Computed values

Compound	Space group	Case	Functional	Remark	Computed VBM–CBM gap [eV]	measured
tin vanadium oxide SnV₂O₆	C2/c	-	HSE06	-	0.9	-
ordered HfIrCoIn₀.₅Ga₀.₅	P-4m2	-	PBEsol	-	0.0	-
B2 PdAl	Pm-3m	-	r2SCAN	-	0.0	-
intermetallic PrNi₅	P6/mmm	+2.4% equibiaxial strain in (0001), other strain components zero	PBEsol+SOC	-	0.0	unstrained PrNi5 (hexagonal, P6/mmm): band gap = 0 eV (a metal, no gap)
Au2CuSnTe4	I-42m	-	HSE12	-	0.0	-
SrIrRhO6	P-31m	-	SOGGA	-	0.0	-
Ti3Co2Cu2	I4/mmm	-	PBEsol	-	0.0	-
carbon tetrabromide	C2/c	at 8 gigapascals	vdW-DF3-opt1	-	1.9	-
cesium magnesium cadmium arsenide CsMg₂Cd₂As₃	Pmmm	-	PBEsol	-	0.6	-
CaLiBi	P63/mmc	-	PBEsol	-	0.0	-
silver(II) hexafluoroantimonate	P-1	+1.6% equibiaxial strain in (001), other strain components zero	rVV10	-	0.0	-
Ge₅Si₄C₃	Pm	+5.4% [001]/[010] shear strain	vdW-DF2	-	0.0	-
ordered PtS₀.₂Se₀.₈Te	P3m1	under biaxial strain of -0.5% in the (0001) plane	rev-vdW-DF2	-	0.0	-
Ag2MgS2	P21/c	-	PBEsol	doubtful: the gap is so narrow that the bands may be crossed or inverted	0.0	-
chalcopyrite CuInS2	I-42d	+1% uniaxial strain along [100]	PBEsol+D3	-	0.0	unstrained CuInS2 (tetragonal, I-42d): band gap = 1.5 eV (direct)
AgLa₂As₂O	C2/m	-0.8% uniaxial strain parallel to [001]	HSE06	-	0.5	-
intermetallic VMoNi₄	Pmmn	-	r2SCAN	-	0.0	-
sodium rhodium sulfide NaRhS₂	P-3m1	-	r2SCAN	-	1.2	-
HfNb2Si2C5	R3m	-	HSE06	-	0.0	-
intermetallic Hf₂NbGa₂	P4/mbm	-	HSEsol	-	0.0	-
magnesium zinc tin oxide Mg₂ZnSn₃O₆	Cm	-	revTPSS	-	1.7	-
Na₂SiSe₃	Cmc2₁	+1% equibiaxial strain in (001), other strain components zero	PBEsol	-	2.0	-
niobium selenide Nb₅Se₄	I4/m	+1.5% uniaxial strain parallel to [100]	HISS	-	0.0	unstrained Nb5Se4 (I4/m): band gap = 0 eV (a metal, no gap)
chalcopyrite magnesium silicon nitride	I-42d	-	HSE06@PBE	-	4.8	MgSiN2 (wurtzite-type superstructure, orthorhombic, Pna21): band gap = 5.6 eV (powder, X-ray absorption and emission spectroscopy)